Compound  Symmetry  System  Method  V/N [A^3/atom]  lab value
Ba2SrS3  P-3m1  -  DFT-PBEsol  30.1  -
Cs2CaMgBi2  P-4m2  -  PET-MAD-S 1.6 (machine-learned potential)  42.2  -
Nb2TiSnS8  P-1  -1.5% uniaxial strain along [001]  rVV10  21.2  -
zirconium silicate  I41/amd  -  PET-OMAD-S (machine-learned potential)  10.9  volume 10.94 Å³/atom (diffraction)
BaPdZn2Si  I4mm  -  DFT-r2SCAN  20.6  -
sodalite-type Mg4P6N12S  -  -  MS1  12.4  volume 12.37 Å³/atom (diffraction)
TiW2O8  P-3m1  -  r²SCAN+rVV10  14.8  -
wurtzite zinc telluride  P63mc  -  DFT-PBEsol  27.9  volume 27.59 Å³/atom (diffraction)
Hf2TiN3  I4/mmm  -  DFT (LDA)  10.6  -
Hf2SnS4TeSe  Cm  -  r²SCAN+D3(BJ)-ATM+SOC  25.8  -
TaZr2CN2  Imm2  -  DFT-HSE06  11.7  -
TiMoCu  P4/nmm  -0.75% biaxial strain in the (100) plane  DFT-PBEsol  14.1  -
SrCaAlNbO6  F-43m  -  DFT-PBEsol  11.5  -
CrW2  C2/m  -  DFT-PBEsol  14.3  -
LaScNi2Sn2  P-3m1  -  DFT-PBEsol  20.3  -
cobalt monosilicide  C2/m  -  PET-OMAD-S (machine-learned potential)  11.9  -